Computed values

r²SCAN predicts that MnNbF6 in P-1 has a volume of 14.8 A^3/atom. As measured, MnNbF6 (R-3) has a volume of 15.07 Å³/atom (4 K, diffraction).

r²SCAN+rVV10 gives AgCrP2Se6 in C2 a magnetic moment of 0.30 Bohr magnetons per atom.

r²SCAN+rVV10 predicts that BeCaSi in P6₃/mmc has a magnetic moment of 0.00 Bohr magnetons per atom.

r²SCAN predicts that hexagonal LaBr₃ has a ΔHf of -2.30 eV/atom. When it is measured, the formation enthalpy is -907.09 kJ/mol (298 K).

r²SCAN predicts that GaCaSi in P6̄m2 has a bulk modulus of 64 GPa.

HSEsol predicts that MgNaSb in P4/nmm has a calculated minimum direct band gap of 1.71 eV, a calculated energy gap including spin-orbit interaction of 1.36 eV, a mass density of 3.48 g/cm3 and a signed distance to the hull of all other phases (positive above) of -119 meV/atom.

PBE predicts that Ir₂YCa₇ in Cm has a mass density of 3.75 g/cm3, a signed distance to the hull of all other phases (positive above) of 42 meV/atom, a cohesive energy of the solid of 3.50 eV/atom and a total DOS at the Fermi energy of 0.71 per eV per atom.

r²SCAN+rVV10 gives WO₃ in Ibam a bulk modulus of 94 GPa. As measured, WO3 (P21/c) has a bulk modulus of 27 GPa.